Simulation summary

Compound  Symmetry  System  observed  Functional  Remark  Result
triclinic Co2NiPd2Al5  P-1  -  -  DFT-HSE06  doubtful: it includes the strain energy of another functional's geometry  heat of formation -0.65 eV per atom
tetragonal Nb4VCo5  P4/mmm  -  -  DFT-r2SCAN  -  crystallographic density D_x 8.890 g/cm3; mean nearest-neighbour (NN) spacing 2.574 Å; unit cell dimension a 2.773 Å; c-axis length 17.43 Å; average distance from the Co site to its 12 nearest neighbors 2.674 Å
tetragonal Ti5AgIn4  P4/mmm  -  -  PET-OMat-S (machine-learned potential)  -  Hill shear modulus 50.13 GPa; modulus of elasticity (Hill average) 127.6 GPa; elastic constant C11 151.9 GPa; elastic constant C12 56.50 GPa; elastic constant C13 72.51 GPa; elastic constant C33 136.4 GPa
Ba2ZnAl  Imm2  -  -  DFT (LDA)  -  atomic volume 29.3 Å^3/atom
trigonal Li7Ni2  P-31m  -  -  MS2  doubtful: it includes the strain energy of another functional's geometry  heat of formation 0.15 eV per atom
monoclinic C5H4N2O2  P21/m  at 3 gigapascals  C5H4N2O2 (P21/m) at ambient pressure: volume = 10.17 Å³/atom (293 K, diffraction)  r2SCAN+D3(BJ)  -  atomic volume 8.4 Å^3/atom
trigonal Ba3Fe2PbO9  P-3m1  -  -  PET-OMat-S (machine-learned potential)  -  elastic constant C44 64.48 GPa; Poisson's ratio (Voigt–Reuss–Hill average) 0.239; polycrystalline longitudinal sound velocity 5.320 km/s; transverse acoustic velocity v_T in polycrystalline form 3.114 km/s; Debye temperature Θ_D from the average sound velocity 425.1 K
C14H12Cl6Si2  P-1  -  -  GLLB-SC  doubtful  m_h* (harmonic average over directions) 5.336 m₀
tetragonal Hf4Ru5Zn  P4/mmm  at 5 gigapascals  -  DFT-r2SCAN  -  unit cell dimension a 3.191 Å; c-axis length 15.50 Å; crystallographic density D_x 13.51 g/cm3; mean nearest-neighbour (NN) spacing 2.712 Å; smallest first-neighbour distance of zinc 2.654 Å; first-shell Zn bond distance (max.) 3.191 Å
Cu3VSe2Te2  Cmm2  P1 order  -  DFT-r2SCAN  -  calculated band gap 0.70 eV
trigonal SbSe2  P-3m1  -  -  mBEEF  -  near-Fermi-level density of states (DOS, window half-width ≈ 0.2 eV) 0.568 states/eV per atom; ⟨v_F⟩ 4.426 10⁵ m/s
Li2HgGeS2Se2  Fmm2  -1% biaxial strain in the (001) plane  -  DSH  -  calculated band gap 2.69 eV
orthorhombic CoNiCu3  Imm2  -  -  DFT-r2SCAN  -  heat of formation 0.06 eV per atom
trigonal TaWS2Te2  P3m1  -1.2% (0001) biaxial strain  -  r2SCAN+D3(BJ)  -  out-of-plane strain normal to (0001) 0.475 %
Pd2Si  P63/mmc  -  -  DFT-r2SCAN  -  near-Fermi-level density of states (DOS, window half-width ≈ 0.2 eV) 0.413 states/eV per atom
orthorhombic Ni3Fe  Pmmn  -  Ni3Fe (Pm-3m): saturation moment per atom = 1.183 μB (magnetic induction)  DFT-r2SCAN  -  net spin moment 1.27 μ_B/atom